Calculated properties

Within DFT-PBE, HfO6SnSr2 (P4/mmm) is found to have a ρ of 6.703 g/cm3, an average distance from each atom to its closest neighbor of 2.226 Å, a lattice parameter a of 4.140 Å, a unit-cell parameter c of 8.218 Å and a Sr-site bond length averaged over the 12 nearest neighbours of 2.920 Å.

Experiment gives InP (P63mc) a band gap of 1.42 eV (nanostructure, 300 K, photoluminescence). wurtzite InP (P63mc) was studied in DFT-PBE, where its calculated lowest direct band-gap energy E_dir equals 0.501 eV.

GeSn5N8 (F-43m) (-1.5% uniaxial strain along [001]) was studied in DFT-PBEsol, where its calculated lowest direct band-gap energy E_dir equals 0.405 eV.

Within EAM (force field), Co3Ni3Pd (R3) is found to have a volume of 12 Å^3/atom.

TiV (P-6m2) was studied in rVV10, where its N(E) within ~0.2 eV of E_F equals 1.825 states/eV per atom and its average band velocity magnitude at E_F equals 2.378 10⁵ m/s.

Al2AsP (R3m) was studied in DFT (LDA), where its bulk modulus K equals 82 GPa.

Within DFT-PBEsol, HfO4Si (Pmmm) (P = 5 GPa) is found to have a CBM effective mass of 0.59 m0.

Within DFT-PBEsol, AlNbO6Sr2 (P4/mmm) ((100)-plane biaxial strain: -1%) is found to have a volume of 12 Å^3/atom.

AlO2Se2V (P-6m2) (fixed GaVO2Se2 cell) was studied in PBE+D3(BJ) (remark: doubtful), where its net magnetization equals 0.1 Bohr magnetons per atom.

Within PBE+D3(BJ), Sn3Si (P3m1) (-2% biaxial strain in the (0001) plane) is found to have an E(ε) − E(0) of 8.538 meV/atom and an average in-plane normal stress (+ tensile, − compressive) of -2.148 GPa.

Experiment gives AlO3Y (orthorhombic distorted perovskite (Pbnm), Pnma) at ambient pressure an electronic permittivity of 3.677 (single crystal, along a, 300 K, spectroscopic ellipsometry). Within DFT-PBE, cubic perovskite AlO3Y (P = 10 GPa) is found to have a mean clamped-ion dielectric constant of 4.623.

In the lab, W (Im-3m) shows a bulk modulus of 300 GPa (bcc, single crystal, 298 K, derived from measured single-crystal elastic constants). W was studied in DFT-PBEsol, where its bulk modulus K equals 325 GPa.

Within PET-OMAD-S (machine-learned potential), Al5Ga3 (C2/m) (remark: doubtful) is found to have a volume of 16 Å^3/atom.

Within DFT-PBEsol, CsBrF6 (R-3) (-2.25% uniaxial strain along [0001]) is found to have an ε_s of 7.

Cd5S2Se2Te (I4mm) was studied in DFT-PBE (remark: doubtful: it includes the strain energy of another functional's geometry), where its formation enthalpy equals -0.4 eV per atom.

Ga2BP3 (P3m1) was studied in MACE-MPA-0 (machine-learned potential), where its isotropic shear modulus μ (Hill approximation) equals 42.97 GPa, its VRH-averaged elastic modulus E equals 111.2 GPa, its single-crystal elastic constant C11 equals 147.1 GPa, its single-crystal elastic constant C12 equals 64.48 GPa, its single-crystal elastic constant C13 equals 51.25 GPa and its single-crystal elastic constant C33 equals 182.7 GPa.

Within GW (G₀W₀@PBE), cubic F2Sr (P = 8 GPa) is found to have a calculated bandgap energy of 10.5 eV.

AlGaIn2Sb4 (R3m) was studied in DFT (LDA) (remark: without LO-TO splitting), where its maximum zone-center phonon frequency (no LO-TO splitting) equals 317 cm⁻¹.

In experiments on BaO (Fm-3m), the smallest direct gap is 3.98 eV (NaCl type, single crystal, 2 K, direct gap at X point). Within DFT-r2SCAN, rock-salt BaO (Fm-3m) is found to have a calculated lowest direct band-gap energy E_dir of 2.387 eV.

BiCa4Cu2Pb (R-3m) (fixed Ca4Ag2PbBi cell) was studied in r²SCAN+rVV10, where its calculated bandgap energy equals 0.0 eV.

O2SnZn (P4mm) was studied in GW (G₀W₀@PBE), where its calculated bandgap energy equals 2.2 eV.

Ni3PtSi4 (Pm) ([100], [010] shear strain component = +3.38%) was studied in DFT-PBE, where its average distance from each atom to its closest neighbor equals 2.317 Å, its shortest Ni nearest-neighbour distance equals 2.262 Å and its maximum distance from Ni to its first-shell neighbors equals 2.806 Å.

Within DFT-r2SCAN, B2NP (P3m1) (under uniaxial strain of +1% in the [1-100] direction) is found to have an E(ε) − E(0) of 1.070 meV/atom and a σ (uniaxial, tension positive) of 4.053 GPa.

Within DFT (LDA), TiSnSi2O8 (P-4m2) (remark: without LO-TO splitting) is found to have a maximum zone-center phonon frequency (no LO-TO splitting) of 1165 cm⁻¹.